DFT results

wurtzite AlAs (P6$_{3}$mc, hexagonal), +1.5% biaxial strain in the (0001) plane by GGA-PBEsol -> static ε$_{r}$ 11.8; vs measured: unstrained AlAs (zincblende, F-43m): static permittivity 10.1 (300 K)
Al1 As5 Ga1 In3 (R3m, rhombohedral), on the lattice of In3GaAlP5 by r²SCAN -> calculated band-gap energy 0.76 eV
tetragonal PbTiO3 (P4mm), +3.6% biaxial strain in the (100) plane by GW (G0W0 from PBE) -> calculated minimum direct band gap 3.968 eV
Co1 O2 Zn1 (P3m1, trigonal) by rigid-ion Morse (force field) (remark: not the ground state; without LO-TO splitting) -> ω$_{max}$(Γ) 634 1/cm
Ba1 O3 Ti1 (Amm2, orthorhombic), -1% biaxial strain in the (100) plane by GGA-PBEsol -> atomic volume 12.7 Å^3/atom; vs measured: unstrained Ba1 O3 Ti1 (Amm2): volume 12.87 Å³/atom (diffraction)
Al1 Cs1 Mo2 O8 (P$\bar{3}$m1, trigonal), at 1.5 GPa by GGA-PBEsol -> atomic volume 17.0 Å^3/atom; vs measured: Al1 Cs1 Mo2 O8 (P-3m1) at ambient pressure: volume 17.87 Å³/atom (diffraction)
As1 B1 Ga1 Sb1 (R3m, rhombohedral) by GGA-PBE -> atomic volume 21.1 Å^3/atom
CdHgSeTe (P3m1), -0.5% uniaxial strain along [0001] by PET-OMAD-S (machine-learned potential) (remark: without LO-TO splitting) -> ω$_{max}$(Γ) 161 1/cm
TiAl3-type NbGa$_{3}$, at 10 GPa by GGA-PBE (remark: without LO-TO splitting) -> ω$_{max}$(Γ) 265 1/cm
Ge2 Te5 V2 (P$\bar{3}$m1, trigonal), P-3m1 order with 43% unlike pairs by HSEsol -> magnetization M 0.48 Bohr magnetons per atom
Al1 Eu2 Hg6 (C2/m, monoclinic) by PBE+U -> lattice parameter a 10.45 angstrom, lattice parameter b 8.287 angstrom, unit-cell edge length c 11.38 angstrom, conventional unit-cell parameter β 93.10 deg
N2 Ta1 V1 (P$\bar{6}$m2, hexagonal), -1% biaxial strain in the (0001) plane by r²SCAN -> N(E) within ~0.2 eV of E$_{F}$ 0.056 states/eV per atom, elastic strain energy 4.932 meV per atom, average in-plane stress (tensile positive) -8.077 GPa
C2 Co3 Fe3 Pb2 (Pmmm, orthorhombic), +1.5% biaxial strain in the (100) plane by GGA-PBEsol -> d$_{max}$ from Fe to its first coordination shell 1.969 angstrom, ε$_{⊥}$ (normal to the (100) plane) -0.979 %
Pt1 Rh1 (R$\bar{3}$m, rhombohedral), +3.38% shear strain between [0001] and [11-20] by GGA-PBEsol -> calculated band-gap energy 0.00 eV
Ba1 Hf1 O6 Sr1 Ti1 (P4/mmm, tetragonal) by optB88-vdW -> electron effective mass m* 0.62 m_0
C1 N2 V1 Zr2 (P3m1, trigonal) by PET-OMAD-S (machine-learned potential) -> bulk modulus B$_{0}$ 249 GPa
FeB-type HfSi (Pnma, orthorhombic), +4.5% shear strain between [010] and [100] by LDA -> mean NN distance 2.514 angstrom, smallest first-neighbour distance of silicon 2.415 angstrom, d$_{max}$ from Si to its first coordination shell 2.850 angstrom
N7 Nb5 Ta1 Ti1 (Cm, monoclinic) by MACE-MPA-0 (machine-learned potential) -> bulk modulus B$_{0}$ 293 GPa
H1 Li1 O6 V2 (R3, rhombohedral) by GGA-PBEsol -> ΔE$_{f}$ -2.02 eV atom⁻¹
SnGe7O8 (Cm) by rVV10 -> wavenumber of the lowest-lying optical phonon at the Brillouin zone centre (negative if imaginary) 33.19 1/cm
Mo2 S6 W1, two-dimensional structure, +1.6% biaxial strain in its plane by rev-vdW-DF2 -> elastic strain energy 8.054 meV per atom, average in-plane stress (tensile positive) 2.689 N/m
tetragonal MgF$_{2}$ by GGA-PBEsol -> mass density 3.142 g/cm3, lattice parameter a 4.637 angstrom, unit-cell edge length c 3.063 angstrom, average distance from the Mg site to its 6 nearest neighbors 1.998 angstrom; vs measured: density 3.177 g/cm³ (sellaite, rutile type, 291 K, X-ray diffraction), a = 4.64, c = 3.06 Å (rutile)
Al1 Ga1 O3 (Cm, monoclinic), +1.5% biaxial strain in the (100) plane, other dimensions held by MACE-MPA-0 (machine-learned potential) -> elastic strain energy 5.501 meV per atom, average in-plane stress (tensile positive) 5.558 GPa
N1 Sc1 (F$\bar{4}$3m, cubic), on the lattice of GaN by HSE -> calculated band-gap energy 3.60 eV; vs measured: unstrained N1 Sc1 (Fm-3m): band gap 0.9 eV
Fe1 Mn1 Ni1 (P3m1, trigonal) by GGA-PBE -> N(E) within ~0.2 eV of E$_{F}$ 1.270 states/eV per atom, mean magnitude of the group velocity on the Fermi surface 2.799 10⁵ m/s
GaAlP2 (R3m) by GGA-PBE -> electron effective mass m* 0.33 m_0
CaPbZr2O6 (I-42m), on the lattice of SrPbZr2O6 by r²SCAN -> electron effective mass m* 0.49 m_0
Al4 Ba1 (I4/mmm, tetragonal), +1.5% biaxial strain in the (001) plane by r²SCAN+D3(BJ) -> N(E) within ~0.2 eV of E$_{F}$ 0.249 states/eV per atom, elastic strain energy 3.388 meV per atom, average in-plane stress (tensile positive) 1.535 GPa
Ca2 Cu1 O4 Sb1 (P4/mmm, tetragonal), at 20 GPa by GGA-PBEsol -> N(E) within ~0.2 eV of E$_{F}$ 0.170 states/eV per atom
Ba2 O6 Ta1 Ti1 (P4/mmm, tetragonal) by PET-OMat-S (machine-learned potential) -> bulk modulus B$_{0}$ 158 GPa
Cu2 S4 Zn1 Zr1 (I$\bar{4}$2m, tetragonal), -2.25% uniaxial strain along [001] by GGA-PBEsol -> average transverse strain 0.891 %
Ca1 O9 Pb2 Ta3 (P4/mmm, tetragonal), +0.5% biaxial strain in the (001) plane by GGA-PBEsol -> atomic volume 13.1 Å^3/atom